Compound, Symmetry, System, Theory, Remark, Calculated band-gap energy [eV], observed
Ag16Hg7PdGe8O32, P1, -, DFT-r2SCAN, -, 0.28, -
Ag3CsSe2, C2/m, -, r2SCAN+rVV10, -, 0.48, -
chalcopyrite CuGaTe2, I-42d, -, DD-r2SCANH with spin-orbit coupling, -, 1.00, band gap = 1.24 eV (at about 300 K)
BaDy2Te4, Pnma, -, DFT-HSE06, 4f levels left out, 1.41, -
Sc3PN, Cmcm, -, DFT-r2SCAN, -, 0.00, -
B6Co12Gd, R-3m, -, DFT-r2SCAN, -, 0.00, -
Mn8O48SbTe8Y7, P-1, -, DFT-HSE06, -, 2.98, -
Ca3O4Sr, Pm-3m, start: r²SCAN, GW (G0W0 from r2SCAN), -, 6.09, -
monoclinic Gd2MoO6, -, -, r2SCANh, -, 3.30, "band gap = 3.28 eV (powder, absorption edge from reflection spectrum)"
hexagonal GaN, -, -, DD-RSH-CAM with spin-orbit coupling, -, 3.63, "band gap = 3.39 eV (wurtzite, 298 K)"
Na2O6SiTe, R3, -, DFT-r2SCAN, -, 4.12, -
Cu2O2Sr, I41/amd, -, r2SCANh, -, 2.91, band gap = 3.2 eV (p-type)